DFT results

WC run on Li4IClBr2 (I-4) finished: volume = 25 Å³/atom
PBEsol run on Al5CoY (No. 123) finished: volume = 17 Å³/atom
r²SCAN+D3(BJ) run on HfSeH2 (R-3m), -2% biaxial strain in the (0001) plane finished: volume = 12 Å³/atom
HSE12s run on AlNSr (No. 129) finished: volume = 19 Å³/atom
PBEsol run on Bi3InO16Ta4 (No. 1) finished: volume = 13 Å³/atom
optPBE-vdW run on F3OW (No. 63) finished: volume = 13 Å³/atom
PBEsol run on Cl2HgO2Sr2 (No. 12), (001)-plane biaxial strain: -0.5% finished: volume = 21 Å³/atom
rVV10 run on ordered PtSe1.2Te0.8 (No. 156), at a pressure of 0.5 GPa finished: volume = 23 Å³/atom
HSE06 run on MnTe (No. 36), (100)-plane biaxial strain: +2.4% finished: volume = 33 Å³/atom; vs lab value: unstrained MnTe (P63/mmc): volume 25.20 Å³/atom (diffraction)
optB88-vdW run on delafossite YCuO2 (R-3m) finished: volume = 15 Å³/atom
r2SCAN run on Br5GaK4 (No. 79) finished: volume = 35 Å³/atom
r2SCAN run on AsKNa2 (No. 160) finished: volume = 32 Å³/atom
SCAN+rVV10 run on Ga2Te5 (No. 87) finished: volume = 31 Å³/atom
r2SCAN run on Ag3S2SbSeTe (No. 1) finished: volume = 27 Å³/atom
PBEsol run on InNi2Ta (No. 225) finished: volume = 14 Å³/atom
vdW-DF3-opt2 run on CsKAgSb (Ama2) finished: volume = 37 Å³/atom
HSE06 run on BeMgGe2As4 (I-42m) finished: volume = 22 Å³/atom
WC run on BaILuO6 (No. 149) finished: volume = 17 Å³/atom
r2SCAN run on GeN8Sc6Zn (No. 111) finished: volume = 14 Å³/atom
TM run on SZr (No. 129), (110)-plane biaxial strain: +0.8% finished: volume = 18 Å³/atom; vs lab value: unstrained SZr (P4/nmm): volume 19.88 Å³/atom (diffraction)
PBEsol run on ordered Hf0.75Ti0.25Ir (No. 44) finished: volume = 16 Å³/atom
PET-OMat-S (machine-learned potential) run on ordered Ga0.2Al0.8P0.4As0.6 (No. 119), -0.75% [110] uniaxial strain finished: volume = 22 Å³/atom
LDA run on CsCl-type CoTi, (110)-plane biaxial strain: +3% (remark: doubtful) finished: volume = 13 Å³/atom
r2SCAN run on SrGeN2O8 (C2/m) finished: volume = 11 Å³/atom
MEAM (force field) run on L10 FePt (No. 123), at a pressure of 6 GPa finished: volume = 13 Å³/atom; vs lab value: FePt (P4/mmm) at ambient pressure: volume 13.70 Å³/atom (diffraction)
r2SCAN run on IrCoSi2 (Pmn21) finished: volume = 13 Å³/atom
SevenNet-0 (machine-learned potential) run on O6Ta3Zr (No. 148) finished: volume = 14 Å³/atom
LDA run on RhCuAl2 (P4/mmm) finished: volume = 13 Å³/atom
PET-MAD-S 1.6 (machine-learned potential) run on CGe2Pb2Si (No. 156) finished: volume = 24 Å³/atom
r2SCAN run on 3C-SiC (F-43m), +3% biaxial strain in the (111) plane finished: volume = 11 Å³/atom; vs lab value: unstrained SiC (F-43m): volume 10.35 Å³/atom (diffraction)
SOGGA11 run on normal spinel Mg2SnO4 (Fd-3m) finished: volume = 12 Å³/atom
r²SCAN+SOC run on La3In2 (Immm), -2.4% biaxial strain in the (010) plane finished: volume = 31 Å³/atom